First-principles data

trigonal Cd₂SrPSb [P3m1] by PBE -> electronic density of states near the Fermi level (within about 0.2 eV) 0.030 states/eV per atom
rhombohedral GaAlO₃ [R3c] by PW91 -> theoretical bandgap energy 4.0 eV [measured: GaAlO3 (alloy, R-3c): band gap 6.45 eV (film, XPS energy-loss onset)]
orthorhombic ordered Sn₀.₂₅Ge₀.₇₅O₂ [Pmmm], (001) in-plane biaxial strain of +1.5% by PBE -> direction-averaged hole mass m_h (harmonic mean) 1.483 m0, strain-induced change in total energy 7.888 meV per atom, average in-plane stress (tensile positive) 7.968 GPa
trigonal ordered Sn₀.₂₅Si₀.₇₅O₂ [P3] by PBE -> mass density 2.543 g cm⁻³, average nearest-neighbor distance 1.649 Å, lattice constant a 5.246 Å, unit-cell parameter c 9.065 Å, average nearest-neighbor distance at the 4-coordinate Sn site 1.943 Å
Mg3Hg3Zn2Se8 [Cmm2] by r2SCAN -> K_0 53 GPa
MgZnBiI [P3m1] by SevenNet-0 (machine-learned potential) (remark: doubtful: it relaxed to a cell whose proportions differ from the given one's by over 8%; without LO-TO splitting) -> highest-frequency Γ mode without LO–TO splitting 218 1/cm
rhombohedral AlScO₃ [R32] by SevenNet-l3i5 (machine-learned potential) -> lowest ω_opt(Γ) (< 0 if imaginary) 196.8 1/cm
orthorhombic RuZrP [Pnma] by PBEsol -> volume per atom 15 Å^3/atom
triclinic SbI₃Cl₈ [P1̄], +1% strain along the [100] axis, no transverse cell relaxation by PBE+D3(BJ) (remark: doubtful) -> mean high-frequency relative permittivity 4.480, isotropically averaged refractive index n(λ → ∞) 2.117
rhombohedral LaRbF₄ [R3̄m], (0001) in-plane biaxial strain of +1.6% by MACE-MPA-0+D3(BJ) (machine-learned potential) -> strain-induced change in total energy 3.433 meV per atom, average in-plane stress (tensile positive) 1.726 GPa
RuPdZnPb [P4mm], +1.6% biaxial strain in the (001) plane by PBEsol -> volume per atom 16 Å^3/atom
TaNbBi2O10 [Pm], on the lattice of TaNbV2O10 by PBEsol -> direction-averaged hole mass m_h (harmonic mean) 3.398 m0